DFT results

compound; space group; measured; theory; volume [Å³/atom]
La6Zn5Sb; Cmmm; -; r²SCAN; 27.4
Fe3Au2; I4/mmm, No. 139; -; r²SCAN; 14.3
Li3Ca2TaO6; C2/m, No. 12; -; r²SCAN; 11.4
La6TaO12; R-3, No. 148; -; r²SCAN; 16.1
Ti2IrPdCu2Ga2; P-4m2, No. 115; -; r²SCAN; 14.1
Hf6Ni2S; C2/m; -; r²SCAN; 18.7
Sc4Ru2RhGa; R-3m, No. 166; -; r²SCAN; 16.9
YAg2F6; C2/m, No. 12; -; r²SCAN; 15.6
KSrCrCl6; P-31c, No. 163; -; r2SCAN+U+rVV10; 28.6
C3H9Cl3MnN2O2; Pca2_1, No. 29; volume = 12.39 Å³/atom (293 K, diffraction); r2SCAN+U+rVV10; 11.9
Ba5S4I; C2/m, No. 12; -; r2SCAN+rVV10; 34.0
ordered SrMg0.5Zn3.5; P-4m2, No. 115; -; r²SCAN; 20.9
Zr2Cr4Ge3C3; C2/c, No. 15; -; r²SCAN; 12.9
Ca5Au4Ga; P4/mmm, No. 123; -; r²SCAN; 23.7
Ti4Ni3Cu; P2, No. 3; -; r²SCAN; 13.6
Ga(NH3)3F3; P2_1/c, No. 14; -; r2SCAN+rVV10; 7.6